Formula, Symmetry, Case, Theory, Result, experiment
ZnAuMo, "P4mm, tetragonal", -, r2SCAN+SOC, D(E) averaged from about 0.2 eV below to about 0.2 eV above EF 0.580 states/eV per atom, -
CaRuSi2, P4/mmm, -, r2SCAN meta-GGA, atomic volume 16 Å3/atom, -
ScIn2N3, P3m1, -2% biaxial strain in the (0001) plane, LAK, computed Eg^dir 1.362 eV, -
hexagonal NbB2, -, -, MACE-MPA-0 (machine-learned potential), lowest q = 0 optical phonon frequency ν_opt (minus sign if imaginary) 354.4 cm-1, -
BiSr2Sb2, "Immm, orthorhombic", in the Ba2BiSb2 lattice, DFT (PBEsol), lowest q = 0 optical phonon frequency ν_opt (minus sign if imaginary) 53.83 cm-1, -
TiSeTe, "P63mc, hexagonal", -, rVV10, D(E) averaged from about 0.2 eV below to about 0.2 eV above EF 0.468 states/eV per atom, -
MoRbSO6, "P312, trigonal", -, PBEsol+U, largest on-site spin moment 0.863 μB, -
PtAg4Sn, C2/m, -, PET-OMat-S (machine-learned potential), G_VRH 23.85 GPa; Hill-averaged Young's modulus 66.14 GPa; Voigt-Reuss-Hill Poisson ratio ν_VRH 0.386; longitudinal acoustic velocity (polycrystalline average) 3.371 km/s; polycrystalline transverse sound velocity 1.451 km/s; elastic Debye temperature θD 185.5 K, -
Bi3S3Te2, "I4/mmm, tetragonal", -, DFT-LDA, D(E) averaged from about 0.4 eV below to about 0.4 eV above EF 0.526 states/eV per atom, -
AgNiSr2Si6, "Amm2, orthorhombic", -, MACE-MPA-0 (machine-learned potential), G_VRH 35.84 GPa; Hill-averaged Young's modulus 93.24 GPa; maximum phonon frequency at Γ (simulation cell) 322.3 cm-1; SrAgSi3–SrNiSi3 mixing energy (I4mm endmembers as reference) -10.28 meV/atom; Voigt-Reuss-Hill Poisson ratio ν_VRH 0.301; longitudinal acoustic velocity (polycrystalline average) 5.256 km/s, -
Zn2MgSe3, "I-4m2, tetragonal", under biaxial strain of -3% in the (001) plane, r2SCAN meta-GGA, average κL at 300 K 13.36 W/m·K; κph(300 K) perpendicular to the c axis 14.91 W/m·K; mean κ_lat of the monoisotopic crystal at T = 300 K 14.01 W/m·K, "unstrained Zn2MgSe3 (alloy, P63mc): thermal conductivity = 2.287 W/(m K) (295 K, photopyroelectric calorimetry)"
CrFe2ScN, P4/mmm, -, HSE06 hybrid DFT, D(E) averaged from about 0.4 eV below to about 0.4 eV above EF 0.351 states/eV per atom; degree of spin polarisation around EF -20.46 %; largest on-site spin moment 3.010 μB, -
CuPdSrGe2, "I-4m2, tetragonal", -, DFT (PBEsol), lowest q = 0 optical phonon frequency ν_opt (minus sign if imaginary) 41.59 cm-1; 300 K lattice-scattering resistivity in the basal plane 28.77 μΩ-cm; c-axis electron-phonon resistivity at 300 K 17.99 μΩ-cm; electron-phonon interaction constant lambda 0.667; conduction-electron mean free path at 300 K 5.391 nm, -
Pt4Fe, "I4/m, tetragonal", -, HSE06 hybrid DFT, stiffness matrix element C13 203.8 GPa; stiffness matrix element C33 273.9 GPa; stiffness matrix element C44 86.26 GPa; largest on-site spin moment 3.745 μB; Voigt-Reuss-Hill Poisson ratio ν_VRH 0.377; longitudinal acoustic velocity (polycrystalline average) 4.159 km/s, -
SnIn2Ag2Sb, "P-4m2, tetragonal", -, HSE06 hybrid DFT, atomic volume 25 Å3/atom, -
CoMoSi, "P-62m, hexagonal", in the TiCoSi lattice, HISS, computed VBM–CBM gap 0.0 eV, -
MoZrTa2P4, "P3m1, trigonal", -, r2SCAN+SOC, atomic volume 16 Å3/atom, -
BiNaO2, "C2/c, monoclinic", -, HSE06 hybrid DFT, computed VBM–CBM gap 1.8 eV, -
Ga4InPAs4, "R3m, rhombohedral", external pressure of 1 GPa, DD-r2SCANH, computed VBM–CBM gap 1.0 eV, -
Pt2Cl5F3, "Cm, monoclinic", -, TASK, computed Eg^dir 1.059 eV, -
InAgSn8, C222, -, DFT (PBEsol), crystal density 7.436 g/cm3; nearest-neighbor distance averaged over all atoms 2.895 Å; lattice parameter along the a axis 6.584 Å; lattice constant b 12.08 Å; length of lattice vector c 6.581 Å; average of the 8 shortest interatomic distances from the In site 3.061 Å, -
Li2CaSiSe4, I-4, -, MS2, computed VBM–CBM gap 3.2 eV, -
RbNa2AuO2, Pnnm, -, r2SCAN meta-GGA, computed Eg^dir 2.620 eV, -
NbTa2V3C6, "P4mm, tetragonal", -, r2SCAN meta-GGA, lattice parameter along the a axis 3.067 Å; length of lattice vector c 13.02 Å; crystal density 9.215 g/cm3; nearest-neighbor distance averaged over all atoms 2.097 Å, -
LiNaRbP, "R3m, rhombohedral", -, HSE12s, computed VBM–CBM gap 0.6 eV, -
Ti2Hf2N3, "Imm2, orthorhombic", -, r2SCAN+SOC, atomic volume 12 Å3/atom, -
GaLu3C2F4, "Cm, monoclinic", -, HSE06 hybrid DFT, computed Eg^dir 2.685 eV, -
RuLuRbH6, "F-43m, cubic", -, r2SCAN meta-GGA, crystal density 6.064 g/cm3; nearest-neighbor distance averaged over all atoms 1.913 Å; lattice parameter along the a axis 7.384 Å; average of the 12 shortest interatomic distances from the Rb site 2.614 Å, -
SnLi2I4, "C2/m, monoclinic", -, r2SCAN meta-GGA, lattice parameter along the a axis 14.91 Å; lattice constant b 4.656 Å; length of lattice vector c 7.768 Å; crystal density 4.055 g/cm3; nearest-neighbor distance averaged over all atoms 2.818 Å; β angle of the conventional unit cell 103.5 deg, -
Ge5SnN8, R-3m, -, r2SCAN meta-GGA, computed Eg^dir 1.807 eV, -
BaIrPdO6, P312, -, r2SCAN meta-GGA, magnetization M 0.3 μB per atom, -
Ge3C, "R3m, rhombohedral", -, HISS, computed VBM–CBM gap 0.0 eV, -